{"compound": "LiB₂H₇", "space_group": "I-4", "method": "DFT (PBE)", "mean atomic volume [Å³/atom]": 12.5}
{"compound": "YBi₃O₄S₂", "space_group": "Cm", "method": "rev-vdW-DF2", "mean atomic volume [Å³/atom]": 17.5}
{"compound": "Na₂MnI₄", "space_group": "Pbam", "method": "r2SCAN+U+rVV10", "magnetization M [μB per atom]": 0.00}
{"compound": "BaZn2P2", "space_group": "Pnma", "method": "hybrid DFT (HSE06)", "theoretical min. direct gap [eV]": 0.94}
{"compound": "ThNTe₂", "space_group": "Cmcm", "method": "rev-vdW-DF2", "density ρ [g/cm3]": 7.95, "ΔE vs. competing phases [meV/atom]": 83, "Fermi-level density of states [per eV per atom]": 0.25}
{"compound": "CuScS₂", "space_group": "P3m1", "method": "r2SCAN+rVV10", "mean atomic volume [Å³/atom]": 17.9, "experimental value": "volume = 18.40 Å³/atom (diffraction)"}
{"compound": "ScNi₃Zn₂", "space_group": "P6/mmm", "method": "DFT (PBE)", "mean atomic volume [Å³/atom]": 14.2}
{"compound": "RbLiO", "space_group": "P4/nmm", "method": "DFT (r2SCAN)", "density ρ [g/cm3]": 3.84, "ΔE vs. competing phases [meV/atom]": 25, "E_coh per atom [eV per atom]": 3.22}
{"compound": "KGeBr₃", "space_group": "P2₁3", "method": "r2SCAN+rVV10", "density ρ [g/cm3]": 3.22, "ΔE vs. competing phases [meV/atom]": 36, "E_coh per atom [eV per atom]": 3.01}
{"compound": "KTaI₆", "space_group": "F-43m", "method": "hybrid DFT (HSE06)", "theoretical min. direct gap [eV]": 1.69}
{"compound": "BaPt", "space_group": "P6₃/mmc", "system": "nonmagnetic calculation", "method": "r2SCAN+rVV10", "formation enthalpy [eV per atom]": -0.85}
{"compound": "SrCo₃(P₂O₇)₂", "space_group": "P2₁/c", "method": "r2SCAN+U", "largest site-resolved magnetic moment [μB]": 2.64, "volume magnetization μ_0M [T]": 0.00, "energy of the lowest non-ferromagnetic order relative to the ferromagnetic state [meV per magnetic atom]": -2}
{"compound": "LaTi₂Ga₄", "space_group": "I4/mmm", "method": "DFT (r2SCAN)", "largest site-resolved magnetic moment [μB]": 0.97, "volume magnetization μ_0M [T]": 0.00, "magnitude of the spin polarisation of the Fermi-level density of states [%]": 0.0, "energy of the lowest non-ferromagnetic order relative to the ferromagnetic state [meV per magnetic atom]": -18}
{"compound": "K2AgSb", "space_group": "Cmcm", "method": "r2SCAN+rVV10", "density ρ [g/cm3]": 3.83, "ΔE vs. competing phases [meV/atom]": -25, "E_coh per atom [eV per atom]": 2.43}
{"compound": "ZrTaNb₂Co₂", "space_group": "Fmm2", "method": "DFT (r2SCAN)", "magnetization M [μB per atom]": 0.00}
{"compound": "Tl3As2Cl9", "space_group": "P-3m1", "method": "r2SCAN+rVV10", "theoretical min. direct gap [eV]": 2.50}